First-principles data

Compound, Space group, Case, Theory, Remark, Result, lab value
Bi2GeO5, Cmc2_1, -, MACE-MPA-0 (machine-learned potential), -, enthalpy of formation -1.6 eV atom⁻¹, -
potassium dichloroiodate, C2/c, -, SG4, -, V/N 40 Å³ per atom, KICl2 (P21/c): volume = 33.47 Å³/atom (diffraction)
cobalt phosphoselenide, P2_1/c, -, r2SCAN meta-GGA, -, shortest interatomic distance 2.213 Å, -
Pt3Ti2, Cmcm, "(010) surface, 4.7 Å thick", DFT (PBEsol), -, calculated electronic band gap 0.0 eV, -
Sr2Pd6BSi, R-3m, "La substituting for Sr, 1 in 8", DFT (PBEsol), -, energy of substitution -0.7 eV, -
Hf4ZnMgO10, Amm2, -, r2SCAN meta-GGA, -, enthalpy of formation -3.5 eV atom⁻¹, -
Cu8Co, I4/mmm, "(110) surface, 10.6 Å thick", DFT-LDA, doubtful: it includes the strain energy of another functional's geometry, E_surf 2.3 J/m2, -
Cu6Pt5Pd2NiCo2, P1, -, DFT (PBEsol), -, mean density of states in a window of roughly ±0.4 eV centred on E_F 0.960 states/eV per atom; spin polarization ratio near the Fermi energy -30.18 %; maximum local spin moment 1.777 μB; mixing energy relative to Co2Ni3Pt5Cu6 and Co2Pd3Pt5Cu6 in the P1 structure 9.789 meV atom⁻¹, -
AgNiCaGe, P4/nmm, "(100) surface, 5.9 Å thick", DFT (PBEsol), -, calculated electronic band gap 0.0 eV, -
MgInAl, P4/nmm, -, DFT (PBEsol), doubtful, mean density of states in a window of roughly ±0.4 eV centred on E_F 0.476 states/eV per atom, -
Cu3Ag2Pt, Pmmm, "(110) surface, 6.6 Å thick", r²SCAN+SOC, -, mean density of states in a window of roughly ±0.2 eV centred on E_F 0.337 states/eV per atom, -
Nb6Ta2Ti, C2/m, "(001) surface, 10.0 Å thick", PET-MAD-S 1.6 (machine-learned potential), -, E_surf 2.7 J/m2, -
Au6RhZr2, C2/m, "(001) surface, 12.5 Å thick", r²SCAN+rVV10, -, mean density of states in a window of roughly ±0.2 eV centred on E_F 0.504 states/eV per atom, -
Co3Ag2Cu2, R3m, -, r2SCAN meta-GGA, -, magnetization M 0.8 Bohr magnetons per atom, -
Ta2Se, P4/nmm, "2D sheet, 2 monolayers", HSE06+D3(BJ), -, work function 3.6 eV, -
Ca3Mg2Ag, P4/mmm, -, r2SCAN meta-GGA, -, V/N 29 Å³ per atom, -
Ni2TiSc, P4/mmm, "(110) surface, 8.5 Å thick", r2SCAN meta-GGA, -, calculated electronic band gap 0.0 eV, -
Zn5Pd2, P4/mbm, "(100) surface, 4.4 Å thick", r2SCAN meta-GGA, -, E_surf 1.2 J/m2, -
CoMnCrSi, F-43m, -, WC, doubtful, magnetization M 0.5 Bohr magnetons per atom, -
BiSn4In4Sb3, P3m1, -, SOGGA11, doubtful: it includes the strain energy of another functional's geometry, mixing energy relative to InSnSb and InSnBi in the P3m1 structure 1.626 meV atom⁻¹, -
Sc5CuZn4, P4/mmm, "neutral Cu-on-Sc antisite (site 3 of 3), 40-atom cell", DFT (PBEsol), -, mean density of states in a window of roughly ±0.4 eV centred on E_F 0.832 states/eV per atom, -
CaGe2O5, Pbam, -, TPSSh, -, calculated largest spacing between adjacent energy levels near the Fermi level 4.258 eV; calculated energy separation between the highest filled and lowest empty states 4.258 eV, -
In6Zr5Hf, Immm, -, MACE-MPA-0 (machine-learned potential), -, V/N 22 Å³ per atom, -
Sc7Y3, C2/m, -, r²SCAN+rVV10, -, mean density of states in a window of roughly ±0.2 eV centred on E_F 1.808 states/eV per atom, -